Computed values

Compound & Symmetry & System & Method & Remark & Result & lab value \\
\hline
chalcopyrite CdSiAs$_{2}$ & - & - & r2SCAN meta-GGA & - & V/N 24 Å³ per atom & - \\
Ba$_{2}$Sr$_{2}$HgMn$_{2}$O$_{9}$ & P321 & - & r²SCAN+U & - & calculated density 6.49 g/cm3; signed distance to the hull of all other phases (positive above) 58 meV per atom & - \\
Li$_{2}$BeSi$_{4}$C$_{8}$ & Imm2 & - & HSE06, on the structure from r²SCAN, of the electrons alone, at long wavelengths & - & HSE06 birefringence 0.125; HSE06 refractive index 2.044 & - \\
RbTaN$_{2}$ & Pna2$_{1}$ & - & r2SCAN meta-GGA & - & computed VBM–CBM gap 2.7 eV & RbTaN2 (Pbca): band gap = 2.5 eV (powder, diffuse reflectance) \\
Cu$_{24}$MgAl$_{7}$S$_{32}$ & Cmm2 & - & r2SCAN meta-GGA & - & V/N 18 Å³ per atom & - \\
MgBeS$_{2}$ & I-42d & temperature: 300 & Boltzmann equation in r²SCAN & - & Tr(κ$_{L}$)/3 (r2SCAN, T = 300 K) 24.2 W/m·K; minimum principal component of κ$_{ph}$(300 K) from the BTE at the r²SCAN level 21.45 W/m·K; κ$_{L}$,max/κ$_{L}$,min at room temperature (r2SCAN, BTE) 1.19; mean relative phonon linewidth at room temperature (BTE, r2SCAN) 0.59 %; wave-like tunneling fraction of the lattice thermal conductivity at room temperature from the Boltzmann transport equation with r2SCAN 1.01 % & - \\
SrSi$_{2}$O$_{5}$ & Pnma & - & r2SCAN meta-GGA & - & high-frequency dielectric constant ε$_{∞}$ 2.61 & - \\
LiGaGe$_{2}$N$_{4}$ & I-4 & - & HSE06 hybrid DFT & - & computed VBM–CBM gap 3.8 eV & - \\
YRh3Bi2 & P6/mmm & (10-11) surface & r²SCAN+rVV10 & perhaps lowered by a distortion & surface formation energy 1.0 J m-2 & - \\
Li2MgCrRe2B6P12 & Cm & - & r2SCAN meta-GGA & - & calculated density 4.61 g/cm3; signed distance to the hull of all other phases (positive above) 87 meV per atom; crystal binding energy relative to isolated atoms 4.68 eV atom⁻¹ & - \\
SrCa$_{3}$BiTe$_{3}$ & Pm-3m & - & linear response in r²SCAN & - & electron-phonon coupling constant λ 0.35 & - \\
ordered Zr$_{0.25}$Ti$_{0.75}$Ta$_{4}$N$_{6}$ & P312 & - & r2SCAN meta-GGA & - & shear modulus μ 202 GPa; tensile modulus 493 GPa & - \\
calcite-type ScBO$_{3}$ & - & - & r²SCAN+rVV10 & - & shear modulus μ 87 GPa; tensile modulus 225 GPa & - \\
WAlP$_{2}$S & P-3m1 & - & HSE06 hybrid DFT & - & computed minimum direct band gap 1.05 eV & - \\
Ag3HgVO4 & P1 & - & r2SCAN meta-GGA & - & shear modulus μ 19 GPa; tensile modulus 54 GPa & - \\
CaPb$_{3}$S$_{4}$ & Pm-3m & - & r2SCAN meta-GGA & - & calculated density 6.34 g/cm3; signed distance to the hull of all other phases (positive above) 14 meV per atom; crystal binding energy relative to isolated atoms 3.89 eV atom⁻¹ & - \\